DFT results

## InGa2Al3P6 (P31m)
PBE+D3 results
calculated band gap: 1.54 eV

## Hf4ZrN5 (I4/mmm), +1% biaxial strain in the (001) plane
LAK results
density of states within about 0.2 eV of the Fermi level: 0.304 states/eV per atom

## Ga₄Al₃As₆P (I4̄m2, #119)
PBEsol results
density: 4.446 g/cm³
mean distance to the nearest neighbour: 2.438 Å
lattice constant a: 3.991 Å
lattice constant c: 39.42 Å
mean distance from the P site to its 4 nearest neighbours: 2.395 Å

## Zr2Ag (I4/mmm), at 1.5 GPa
PBEsol results
remark: without LO-TO splitting
highest zone-center phonon frequency: 204 cm⁻¹

## HgTe (F4̄3m, #216), -0.8% uniaxial deformation along [110]
MACE-MPA-0 (machine-learned potential) results
remark: without LO-TO splitting
highest zone-center phonon frequency: 97 cm⁻¹
lab value: HgTe (zinc blende, F-43m): highest zone-centre phonon 116 cm⁻¹ (film, 1.5 K, resonant Raman scattering)

## CuAu-ordered GaAlAs₂, -1% uniaxial deformation along [001]
PET-OMat-S (machine-learned potential) results
energy relative to the unstrained cell: 0.569 meV/atom
uniaxial stress, positive in tension: -0.731 GPa

## Hf₂Ag (Cmcm, #63)
PBE results
density of states within about 0.4 eV of the Fermi level: 1.034 states/eV per atom
energy relative to the I4/mmm order: 200.1 meV/atom

## cubic ZrO₂ (Fm3̄m, #225)
PET-OMAD-S (machine-learned potential) results
lowest optical phonon at the zone centre (negative if imaginary): 241.6 cm⁻¹

## PtCoCu₂ (R3m, #160)
SevenNet-l3i5 (machine-learned potential) results
remark: without LO-TO splitting
highest zone-center phonon frequency: 289 cm⁻¹

## CdHgCl₄ (C2/m, #12)
PBE results
remark: doubtful: it includes the strain energy of another functional's geometry
formation energy: -0.83 eV per atom

## cubic ReO₃
revPBE results
density of states within about 0.4 eV of the Fermi level: 0.227 states/eV per atom

## HgCd₃S₂Se₂ (P3m1, #156)
SevenNet-0 (machine-learned potential) results
shear modulus (Hill average): 13.40 GPa
Young's modulus (Hill average): 36.66 GPa
elastic constant C11: 66.23 GPa
elastic constant C12: 40.49 GPa
elastic constant C13: 33.25 GPa
elastic constant C33: 71.32 GPa